First-principles data

WZrTe₈ (P422), constrained to the TiWTe₈ lattice
functional: GGA-PBEsol
lowest Γ-point phonon frequency excluding acoustic modes (imaginary reported as negative): 64.77 cm^-1

In₂AgLiS₄ (I4̄)
functional: GGA-PBE
heat of formation: -0.71 eV atom⁻¹

Mg4ZnCdO6 (Pm), -1% biaxial strain in the (001) plane
functional: r²SCAN
strain energy: 2.376 meV per atom
avg. in-plane stress (+ = tension): -3.776 GPa

Cd₄S₂SeTe (Cm)
functional: GGA-PBEsol
volume: 27.8 Å³/atom

MnSnO3 (R3c), at 2.5 GPa
functional: GGA-PBEsol
remark: doubtful
electronic density of states near the Fermi level (within about 0.2 eV): 0.098 states/eV per atom
degree of spin polarisation around E_F: 79.04 %

NiPt₃Co₂ (C2/m)
functional: DFT-LDA
electronic density of states near the Fermi level (within about 0.2 eV): 1.136 states/eV per atom
degree of spin polarisation around E_F: -59.55 %
maximum local spin moment: 1.835 μ_B

MgZnO2 (P-4m2)
functional: GGA-PBE
crystal density: 4.117 g/cm³
⟨d_NN⟩: 1.991 angstrom
unit-cell edge length a: 3.284 angstrom
lattice parameter c: 4.551 angstrom
average O-site bond length (4 nearest neighbors): 1.998 angstrom

Zr₂HfCN₂ (P3m1), under uniaxial strain of +2.4% in the [0001] direction
functional: PET-OMAD-S (machine-learned potential)
volume: 12.1 Å³/atom

SnTiHf₂S₈ (Cm), (100) biaxial strain, ε_∥ = +3%, ε_⊥ = 0
functional: mBJ
calculated bandgap energy: 0.95 eV

Hf₂CS MAX phase
functional: optB86b-vdW
electronic density of states near the Fermi level (within about 0.2 eV): 0.173 states/eV per atom

NbMnPSb (P3m1), 2 GPa
functional: GGA-PBEsol
electronic density of states near the Fermi level (within about 0.2 eV): 0.490 states/eV per atom
average Fermi velocity: 2.627 10⁵ m/s
degree of spin polarisation around E_F: -30.82 %
maximum local spin moment: 2.010 μ_B

Sb₂GaAs₃ (I4̄m2)
functional: GGA-PBEsol
heat of formation: 0.16 eV atom⁻¹

NiTiSi₂ (P4/mmm), (110) biaxial strain, ε_∥ = +1.5%, ε_⊥ = 0
functional: GGA-PBE
calculated bandgap energy: 0.00 eV

PbCdLi₂ (Fm3̄m)
functional: GGA-PBE
volume: 19.9 Å³/atom
lab value: volume = 18.71 Å³/atom (diffraction)

zinc-blende InSb (F-43m)
functional: optB88-vdW
bulk modulus K: 38 GPa
lab value: bulk modulus = 47.4 GPa (zincblende)

In5Bi (R-3m)
functional: r²SCAN
calculated bandgap energy: 0.00 eV

MgCu2 (Fd-3m), at 10 GPa
functional: PW91
calculated bandgap energy: 0.00 eV
lab value: MgCu2 (Fd-3m) at ambient pressure: band gap = 0 eV (metallic, no gap)

L11 CuNi (R3̄m), 4 GPa
functional: DFT-LDA
total density of states (TDOS) at E_F: 0.754 states/eV per atom
average Fermi velocity: 3.986 10⁵ m/s

Ga₈FeGd₂Li₂ (I4/mmm)
functional: PBE+U
maximum local spin moment: 6.940 μ_B

AgCsO (I4/mmm), +1% biaxial strain parallel to (001)
functional: HSE
calculated bandgap energy: 2.67 eV

L10 GaTi, under uniaxial strain of -2.4% in the [001] direction
functional: r²SCAN
lowest Γ-point phonon frequency excluding acoustic modes (imaginary reported as negative): 210.4 cm^-1

B2 nickel monoaluminide, (111) biaxial strain, ε_∥ = +1.5%, ε_⊥ = 0
functional: GGA-PBEsol
electronic density of states near the Fermi level (within about 0.2 eV): 0.424 states/eV per atom
average Fermi velocity: 6.932 10⁵ m/s
strain energy: 6.520 meV per atom
avg. in-plane stress (+ = tension): 6.051 GPa

Au (Im-3m)
functional: AM05
average Fermi velocity: 14.07 10⁵ m/s

Ca₂P (R3̄m)
functional: DFT-LDA
electronic density of states near the Fermi level (within about 0.2 eV): 0.639 states/eV per atom
average Fermi velocity: 2.838 10⁵ m/s